First-principles data

crystal  symmetry  case  functional  calculated smallest direct gap [eV]  measured
3C-SiC  F$\bar{4}$3m  -  RPBE  4.514  smallest direct gap = 6.0 eV (3C, 298 K)
cubic BAs  F-43m  +2.4% biaxial strain in the (001) plane, other dimensions held  PBE0@PBE  4.410  unstrained BAs (F-43m): smallest direct gap = 4.12 eV (298 K, ellipsometry)
Ca$_2$ZnN$_2$  I4/mmm  at 8 GPa  GW (G₀W₀@PBE)  2.041  Ca2ZnN2 (crystalline Ca2ZnN2, I4/mmm) at ambient pressure: smallest direct gap = 1.9 eV (powder)
antifluorite Na$_2$Se  -  -  TASK  4.609  -
zircon-type LuVO4  I41/amd  -  PBEsol  2.875  band gap = 3.76 eV (optical absorption)
B3 ZnO  -  +3% biaxial strain in the (111) plane  GW (G₀W₀@PBE)  1.593  unstrained ZnO (zinc blende, F-43m): band gap = 3.27 eV
KTaO$_3$  Pm$\bar{3}$m  at 15 GPa  HSE06@PBE  4.649  KTaO3 (Pm-3m) at ambient pressure: smallest direct gap = 4.35 eV (single crystal, spectroscopic ellipsometry)
ZnSe  -  +2% biaxial strain in the (111) plane, other dimensions held  LAK  1.871  ZnSe (F-43m): band gap = 2.7 eV (p-type)
rhombohedral LaGaO$_3$  R$\bar{3}$c  -  r2SCAN  4.531  LaGaO3 (Pnma): band gap = 4.4 eV
PbF$_2$  Fm$\bar{3}$m  -  RPBE  4.558  band gap = 5.0 eV (cubic)
ordered Ga$_{0.25}$Al$_{0.75}$N  P3m1  -  r2SCAN  3.905  Ga0.25Al0.75N (alloy, wurtzite, P63mc): band gap = 5.25 eV (film, 300 K, deep-UV photoluminescence)
InP  -  +0.75% biaxial strain in the (111) plane  HSE06@PBE  1.204  InP (F-43m): band gap = 1.3 eV (p-type)